First-principles data

formula & functional & remark & result & observed \\
\hline
scheelite-type hafnium germanate & r2SCAN & - & volume 10.3 Å³ per atom & volume 10.34 Å³/atom (diffraction) \\
ErSi contact on Ge(111) & r2SCAN with HSE06 band edges & 4f levels left out & n-type Schottky barrier height 0.490 eV; p-type Schottky barrier height 0.163 eV & - \\
2D heterostructure ZrSSe/PtSe$_{2}$ & r2SCAN+rVV10 & - & interlayer binding energy per unit area 14.6 meV/Å^2; d$_{int}$ 3.39 Å; interface dipole (ID) 0.0773 eV & - \\
Os(0001) on Mo$_{2}$C(101) (ζ-Fe2N type) & r2SCAN+rVV10 & - & work of separation (WoS) 4.49 J m-2; work of adhesion (limited to the metal's work of cohesion) 4.49 J m-2; contact angle 76.6 degrees; metal–substrate distance 1.88 Å & - \\
Nb$_{2}$AlC(0001) deposited on AlGaN$_{2}$(100) [wurtzite (11-20)] & r2SCAN+rVV10 with HSE06 band edges & this method failed a lab check: a barrier's change between two metals on one substrate & n-type Schottky barrier height 1.58 eV; p-type Schottky barrier height 2.81 eV & - \\
Cu3Au(111) on LiGaO2(010) (β-NaFeO2 structure) & r2SCAN+rVV10 with HSE06 band edges & - & n-type Schottky barrier height 2.00 eV & - \\
Fm-3m TiN(100) on Fm-3m Rb2PtCl6(100) & r2SCAN+rVV10 & - & minimum interfacial distance 2.53 Å; dipole-induced potential shift at the interface -1.04 eV & - \\
I41/amd BaCu2O2(001) on P-3m1 CaCd2Sb2(0001) & r2SCAN+rVV10 & - & work of interfacial separation 1.04 J m-2; minimum interfacial distance 2.25 Å; dipole-induced potential shift at the interface -2.06 eV & - \\
CdTe(110)/SrF$_{2}$(110) heterojunction & r2SCAN+rVV10 with HSE06 band edges & - & valence-band offset (CdTe minus SrF$_{2}$) 4.15 eV; conduction-band offset (CdTe minus SrF$_{2}$) -3.63 eV & - \\
Ag(100) on Ba$_{3}$TiS$_{5}$(001) & r2SCAN+rVV10 & - & minimum interfacial distance 2.65 Å; dipole-induced potential shift at the interface 0.415 eV & - \\
ScPtSb(110)/TiO$_{2}$(110) (P4$_{2}$/mnm) heterojunction & r2SCAN+rVV10 with HSE06 band edges & - & valence-band offset (ScPtSb minus TiO$_{2}$) 3.29 eV; conduction-band offset (ScPtSb minus TiO$_{2}$) 0.688 eV & - \\
ZrO$_{2}$ with a GaMo overlayer & r2SCAN & a learned potential made the glass; this method failed a lab check: effective work function on HfO₂ & Φ$_{m}$,eff 3.96 eV & - \\